HfLi$_4$Hg [C2/m, No. 12]
functional: BEEF-vdW
remark: doubtful: it relaxed to a cell whose proportions differ from the given one's by over 8%
atomic volume: 18.5 Å³ per atom

Sc$_2$BiSe [R3m, No. 160]
functional: PET-OMAD-S (machine-learned potential)
atomic volume: 22.7 Å³ per atom

Sn$_3$S$_2$Se$_4$ [C2/m, No. 12]
functional: r2SCAN+D3(BJ)
atomic volume: 25.3 Å³ per atom

Ga$_2$AlNP$_2$ [I$\bar{4}$m2, No. 119]
functional: PET-OMat-S (machine-learned potential)
atomic volume: 17.5 Å³ per atom

LiYF$_4$ (lithium yttrium fluoride) [I4$_1$/a, No. 88]
functional: SevenNet-l3i5 (machine-learned potential)
atomic volume: 12.5 Å³ per atom
experimental value: volume 11.93 Å³/atom (diffraction)

WB [P21/m]
functional: MACE-MPA-0 (machine-learned potential)
atomic volume: 10.4 Å³ per atom
experimental value: WB (I41/amd): volume 10.27 Å³/atom (diffraction)

Ti$_2$Ni$_3$Cu$_3$ [R32, No. 155]
functional: DFT (PBEsol)
atomic volume: 12.0 Å³ per atom

Na4GaI5 [C2/m]
functional: DFT (PBEsol)
atomic volume: 33.1 Å³ per atom

MgCd$_2$Cl$_6$ [C2/m, No. 12]
functional: HSE06+D3
atomic volume: 24.8 Å³ per atom

Nb$_2$VAu$_2$ [I4/mmm, No. 139]
functional: DFT (PBEsol)
atomic volume: 16.4 Å³ per atom

YPd$_3$Au$_4$ [I4/mmm, No. 139]
functional: DFT (r2SCAN)
atomic volume: 17.5 Å³ per atom

Mg$_2$TiGeN$_4$ [Pmn2$_1$, No. 31]
functional: PET-OMat-S+D3(BJ) (machine-learned potential)
atomic volume: 12.1 Å³ per atom

Cd$_4$S$_3$Se [Pmmm, No. 47]
functional: r2SCAN+D4
atomic volume: 20.8 Å³ per atom

ZrN (zirconium mononitride) [P$\bar{6}$2m, No. 189]
functional: DFT (PBEsol)
atomic volume: 12.9 Å³ per atom
experimental value: ZrN (Fm-3m): volume 11.99 Å³/atom (diffraction)

Sr$_4$PdAu$_7$Sn$_2$Ge$_6$ [I$\bar{4}$2m, No. 121]
functional: DFT (PBEsol)
atomic volume: 21.6 Å³ per atom

AuCu2Zn [I-4m2]
functional: MACE-MPA-0 (machine-learned potential)
atomic volume: 14.1 Å³ per atom

MgMnSe$_2$ [P$\bar{4}$m2, No. 115]
functional: DFT (r2SCAN)
atomic volume: 26.0 Å³ per atom

TaSi [P2$_1$3, No. 198]
functional: DFT (r2SCAN)
atomic volume: 15.8 Å³ per atom

CaCuSb [P6$_3$/mmc, No. 194]
functional: DFT (r2SCAN)
atomic volume: 23.4 Å³ per atom
experimental value: volume 23.29 Å³/atom (diffraction)

Y$_2$Ni$_2$Te [P$\bar{6}$m2, No. 187]
functional: SevenNet-0 (machine-learned potential)
atomic volume: 22.4 Å³ per atom

GdP$_5$ [P2$_1$/m, No. 11]
functional: DFT (r2SCAN)
atomic volume: 20.7 Å³ per atom
experimental value: volume 20.33 Å³/atom (diffraction)

MoVS$_3$Se [Cm, No. 8]
functional: r2SCAN+D3(BJ)
atomic volume: 18.1 Å³ per atom

AlGa$_3$Te$_3$Se [Cm, No. 8]
functional: rev-vdW-DF2
atomic volume: 29.3 Å³ per atom

Ti$_2$CSn [C2/m, No. 12]
functional: DFT (PBEsol)
atomic volume: 14.7 Å³ per atom

AgPbSeF [P4/nmm, No. 129]
functional: DFT (r2SCAN)
atomic volume: 20.3 Å³ per atom

NbAu$_4$Ag [P4/mmm, No. 123]
functional: DFT (PBEsol)
atomic volume: 16.9 Å³ per atom

GdPt2Ge2 [P4/nmm]
functional: PET-OMat-S (machine-learned potential)
atomic volume: 19.0 Å³ per atom

Pt2CoNi3Cu2Ru8 [I4mm]
functional: SevenNet-l3i5 (machine-learned potential)
atomic volume: 13.2 Å³ per atom

Hf12CoPt3 [Fm-3]
functional: BEEF-vdW
atomic volume: 19.6 Å³ per atom

In$_2$SiS [P$\bar{4}$m2, No. 115]
functional: MS1
atomic volume: 27.6 Å³ per atom

MgZr$_4$N$_5$ [I4/m, No. 87]
functional: DFT (r2SCAN)
atomic volume: 11.8 Å³ per atom

Y$_4$Os$_2$Ni$_2$SiGe$_7$ [Cm, No. 8]
functional: DFT (PBEsol)
atomic volume: 18.0 Å³ per atom